| Crystal | Symmetry | Case | Functional | Remark | Result | experiment |
|---|---|---|---|---|---|---|
| 3R-molybdenum disulphide | - | +1.2% shear deformation between [1-100] and [0001] | TASK | - | theoretical band gap 1.27 eV | - |
| cubic GdPd₂In | Fm-3m | ε_biax = +1% in the (001) plane | HSE06 | - | net magnetization 1.82 μB per atom | - |
| B2 magnesia | - | - | GW (G0W0 from r2SCAN) | - | theoretical minimum direct band gap 6.116 eV | MgO (Fm-3m): band gap = 7.8 eV (direct) |
| cubic RhSn₂ | Fm-3m | ε_biax = -2% in the (001) plane | r2SCAN | without LO-TO splitting | highest optical phonon frequency at Γ 170 cm-1 | - |
| Hf2TaSn | Cmcm | - | rev-vdW-DF2 | - | near-Fermi-level density of states (DOS, window half-width ≈ 0.2 eV) 0.740 states/eV per atom | - |
| orthorhombic ordered Sn₀.₁Si₀.₄Ge₀.₅ | Imm2 | - | HSE06 | - | volume per atom 22.7 A^3/atom | - |
| orthorhombic ordered Ba₀.₂₅Ca₀.₇₅Se | Cmmm | same cell size and shape as BaCa₃S₄ | PBEsol | - | lowest zone-centre optic mode frequency (negative when imaginary) 66.13 cm-1; direction-averaged optical dielectric constant 6.288; long-wavelength refractive index n∞ averaged over polarisation directions 2.508 | - |
| hexagonal ZnS (zinc sulphide) | P6₃mc | ε_biax = +1% in the (0001) plane | r2SCAN | without LO-TO splitting | highest optical phonon frequency at Γ 338 cm-1 | unstrained ZnS (F-43m): highest zone-centre phonon = 277 cm⁻¹ (Raman scattering at room temperature) |
| SrClBr | R-3m | -0.5% biaxial strain in the (11-20) plane | r2SCAN | - | strain-induced change in total energy 0.223 meV per atom; average in-plane stress (σxx + σyy)/2 (tensile > 0) -0.231 GPa | - |
| RbAgMg2Sb2 | P4mm | - | MS-B86bl | doubtful: the cell and its end members may not have kept one structure | ΔE_mix vs. P4/nmm RbMgSb and P4/nmm AgMgSb 37.62 meV per atom | - |
| monoclinic ZrMoS₄ | Pm | ε_biax = -1.5% in the (001) plane | rVV10 | - | lowest zone-centre optic mode frequency (negative when imaginary) 110.6 cm-1 | - |
| tetragonal LiCd₂GaTe₄ | I-42m | pressure: 6 GPa | PBEsol | - | theoretical band gap 1.52 eV | - |
| triclinic CuV₂O₆ (copper metavanadate) | P-1 | ε_[001] = +0.5%, uniaxial | r2SCAN | - | lowest zone-centre optic mode frequency (negative when imaginary) 102.8 cm-1 | - |
| orthorhombic Au₂ZnSiS₄ | Pmn2₁ | under biaxial strain of -3.6% in the (001) plane, other dimensions fixed | HSE06 | - | mean nearest-neighbour distance 2.212 Å; minimum distance from S to its nearest neighbors 2.120 Å; distance from sulfur to the furthest atom in its first coordination sphere 2.460 Å | - |
| rhombohedral ZrTe₂ (zirconium ditelluride) | R-3m | pressure: 1.5 GPa | LDA | - | lowest zone-centre optic mode frequency (negative when imaginary) 102.6 cm-1 | - |
| monoclinic Zr₂ZnN | C2/m | - | HSE12s | - | theoretical band gap 0.00 eV | - |
| trigonal Co₂AlSi₂ | P-3m1 | ε_biax = +3% in the (0001) plane | MS-PBEl | - | volume per atom 12.7 A^3/atom | - |
| tetragonal CaScRh₂ | P4/mmm | same cell size and shape as CaYRh₂ | OFR2 | doubtful | near-Fermi-level density of states (DOS, window half-width ≈ 0.2 eV) 0.453 states/eV per atom; avg. Fermi velocity vF 5.646 10⁵ m/s | - |
| tetragonal AuCu₅Sn₂ | I4/mmm | same cell size and shape as AuCu₅Ga₂ | optPBE-vdW | - | near-Fermi-level density of states (DOS, window half-width ≈ 0.2 eV) 0.287 states/eV per atom | - |
| Na2Tl2Se5S | Cm | - | r2SCAN | doubtful: it relaxed to a cell whose proportions differ from the given one's by over 8% | hole effective mass mh* harmonically averaged over directions 1.400 m_e; arithmetic mean of the Voigt and Reuss shear moduli 9.47 GPa; Young's modulus (Voigt–Reuss–Hill average) 24.38 GPa; highest Γ-point phonon frequency of the simulation cell 335.0 cm-1; ΔE_mix vs. Cm NaTlS₃ and Cm NaTlSe₃ 14.32 meV per atom; Poisson's ratio νH in the Hill approximation 0.288 | - |
| triclinic YVS₄ | P-1 | - | rVV10 | doubtful | electron effective mass 2.05 m_e | - |
| monoclinic Mg₃HfTi₂N₆ | C2/m | - | HSE06 | - | cell parameter a 5.304 Å; b-axis length 9.194 Å; lattice parameter c 5.322 Å; density 5.847 g/cc; mean nearest-neighbour distance 2.117 Å; β (conventional cell) 109.3 degrees | - |
| cubic Rb₃AsSe₄ | I-43m | - | r2SCAN | - | theoretical band gap 1.69 eV | - |
| tetragonal RbMg₄P₂As | P4/mmm | - | PBEsol | - | lowest zone-centre optic mode frequency (negative when imaginary) 33.48 cm-1; direction-averaged optical dielectric constant 6.973; long-wavelength refractive index n∞ averaged over polarisation directions 2.641 | - |